Calculations on Li<sub>3</sub>MoO<sub>3</sub>F<sub>3</sub> (R3, no. 146) with DFT (r2SCAN) yield a volume of 10.1 Å³/atom.

Calculations on Li<sub>4</sub>CoSn<sub>2</sub>S<sub>7</sub> (C2, no. 5) with DFT-PBEsol yield an energy of formation of -0.80 eV/atom.

Calculations on Pd<sub>3</sub>Ag<sub>2</sub>Pb (Cmmm, no. 65) with DFT (r2SCAN) yield a density of states within about 0.2 eV of the Fermi level of 0.262 states/eV per atom.

Calculations on Ti<sub>2</sub>MoGe<sub>6</sub> (C222, no. 21) (+1% biaxial strain parallel to (001), zero out-of-plane strain) with DFT-PBEsol yield a density of states within about 0.2 eV of the Fermi level of 0.338 states/eV per atom, an energy relative to the unstrained cell of 3.224 meV/atom and a mean in-plane stress, positive in tension of 3.271 GPa.

With hybrid DFT (HSE06), we obtain for Ac<sub>2</sub>O<sub>3</sub> (P-3m1, no. 164) (remark: doubtful) a hole mass (harmonic mean over directions) of 1.323 m_e.

Calculations on C<sub>3</sub>H<sub>3</sub>IO<sub>2</sub> (Cmce, no. 64) (external pressure of 0.5 GPa) with DFT (LDA) yield a calculated band gap of 2.44 eV.

Calculations on InAsS (C2/m, no. 12) (at the lattice parameters of InSbS) with r²SCAN+D3(BJ) yield a bulk modulus of 9 GPa.

With DFT-PBEsol, we obtain for Na<sub>3</sub>NiO<sub>2</sub> (P4<sub>2</sub>/mnm, no. 136) (ferromagnetic configuration) (remark: doubtful: the average over energy may be far from the value at the Fermi level itself, and can even change the other way) a density of states within about 0.4 eV of the Fermi level of 0.469 states/eV per atom.

Calculations on Sc<sub>6</sub>Zn<sub>5</sub>Al (Cmmm, no. 65) with PET-MAD-S 1.6 (machine-learned potential) yield a bulk modulus of 72 GPa.

With MACE-MPA-0 (machine-learned potential), we obtain for CdHg3Zn4Se8 (P3m1) (+1.6% biaxial strain in the (10-10) plane) an energy relative to the unstrained cell of 3.195 meV/atom and a mean in-plane stress, positive in tension of 1.182 GPa.

Calculations on Ta<sub>2</sub>Sn<sub>3</sub>Te<sub>10</sub> (P-3m1, no. 164) with hybrid DFT (HSE06) yield a density of states within about 0.4 eV of the Fermi level of 0.358 states/eV per atom.

Calculations on V<sub>2</sub>WSi<sub>6</sub> (C222, no. 21) with hybrid DFT (HSE06) yield a calculated band gap of 0.00 eV.

With HSE06+D3, we obtain for C<sub>10</sub>H<sub>8</sub>ClNO<sub>2</sub>S (P-1, no. 2) a volume of 11.6 Å³/atom.

Calculations on MgCd4S3Se2 (R3m) with DFT (r2SCAN) yield a lattice constant a of 4.196 Å, a lattice constant c of 51.51 Å, a density of 4.619 g/cm³ and a mean distance to the nearest neighbour of 2.546 Å.

Calculations on Bi<sub>2</sub>S<sub>3</sub> (P2<sub>1</sub>/m, no. 11) with DFT-PBEsol yield a bulk modulus of 23 GPa. As measured, Bi2S3 (Pnma) has a bulk modulus of 38.9 GPa (powder, pressure-volume equation of state).

With TASK, we obtain for CaAu<sub>2</sub>GeS<sub>2</sub>Se<sub>2</sub> (C2, no. 5) (+2.4% biaxial strain parallel to (100), zero out-of-plane strain) a calculated band gap of 2.23 eV.

Calculations on Pd<sub>7</sub>Al (P-1, no. 2) with hybrid DFT (HSE06) yield a density of states within about 0.2 eV of the Fermi level of 0.819 states/eV per atom.

With DFT (r2SCAN), we obtain for MnIn (P4/mmm, no. 123) an elastic constant C12 of 37.81 GPa, an elastic constant C13 of 31.03 GPa, an elastic constant C33 of 87.09 GPa, an elastic constant C44 of 34.09 GPa, a largest spin moment on one atom of 3.944 μB and a Poisson's ratio (Hill average) of 0.230.

Calculations on MgZnO<sub>2</sub> (P3m1, no. 156) with SevenNet-0 (machine-learned potential) yield an energy relative to the C2/m structure of -32.51 meV/atom.

Calculations on TiSe2 (R-3m) (at 8 GPa) with DFT (LDA) yield a calculated band gap of 0.00 eV. Measurements on TiSe2 (1T, normal state (1x1x1), P-3m1) at ambient pressure find a band gap of 0.08 eV (300 K, ARPES).

With DFT (r2SCAN), we obtain for Ti2MoPt (P4/mmm) a density of states within about 0.2 eV of the Fermi level of 0.674 states/eV per atom, a shear modulus (Hill average) of 52.21 GPa, a Young's modulus (Hill average) of 143.9 GPa, an elastic constant C13 of 127.8 GPa, an elastic constant C33 of 333.9 GPa and a Poisson's ratio (Hill average) of 0.378.

With SCAN+rVV10, we obtain for InGaMgO<sub>4</sub> (R3m, no. 160) a volume of 11.5 Å³/atom.

With PET-OMat-S (machine-learned potential), we obtain for Y8C2BiSb3 (Amm2) an energy of formation of -0.80 eV/atom.

Calculations on CdGeAs<sub>2</sub> (P-4m2, no. 115) (at the lattice parameters of ZnGeAs<sub>2</sub>) with DFT (r2SCAN) yield a density of states within about 0.2 eV of the Fermi level of 0.066 states/eV per atom.